Calculated properties

Task: estimate the HSE06 result for Hf2AlB6 in P6/mmm, hexagonal.
Answer: computed E_gap 0.0 eV

Q: What does r2SCAN give for CdZnSeTe in I212121, orthorhombic?
A: The computed E_gap is 1.2 eV.

Q: What does TASK give for Ta2MoO8 in Cmm2 (on the lattice of V2MoO8)?
A: The computed E_gap is 2.3 eV.

Task: estimate the HSE06+D3(BJ) result for ZrMoS4 in Pm, monoclinic (+3% biaxial strain parallel to (001)).
Answer: computed E_gap 0.0 eV

Task: estimate the HSE06 result for GaIn4P2As3 in Imm2 (+2% biaxial strain in the (001) plane).
Answer: computed E_gap 0.7 eV

Task: estimate the PBEsol result for CsCuSe in Cmcm, orthorhombic (+2.4% strain along the [100] axis, no transverse cell relaxation).
Answer: computed E_gap 1.5 eV

Task: estimate the r2SCAN+SOC result for Cu2GeS3 (copper germanium sulfide) in Imm2, orthorhombic (uniaxial [010] strain of -0.75%).
Answer: computed E_gap 0.0 eV
Measurements on unstrained Cu2GeS3 (Cc) find a band gap of 1.65 eV (powder, 295 K, quantum-efficiency edge).

Q: What does HSE06 give for Sc2GaAl3N6 in P3m1, trigonal?
A: The computed E_gap is 2.2 eV.

Q: What does HSE12+SOC give for Mg3Ti2Ru in P4/mmm (on the lattice of Mg3Sc2Ru)?
A: The computed E_gap is 0.0 eV.

Q: What does LDA give for ordered In0.25Ga0.75As in Pmm2, orthorhombic (remark: doubtful: the gap is so narrow that the bands may be crossed or inverted)?
A: The computed E_gap is 0.1 eV.
Measurements on In0.25Ga0.75As (alloy, F-43m) find a band gap of 1.18 eV (film, strained on GaAs, optical measurement).

Task: estimate the DD-RSH-CAM result for Y4Te3SeF4 in Cm, monoclinic.
Answer: computed E_gap 1.6 eV

Task: estimate the HSE06 result for NaLa2TaS2O4 in P1.
Answer: computed E_gap 3.8 eV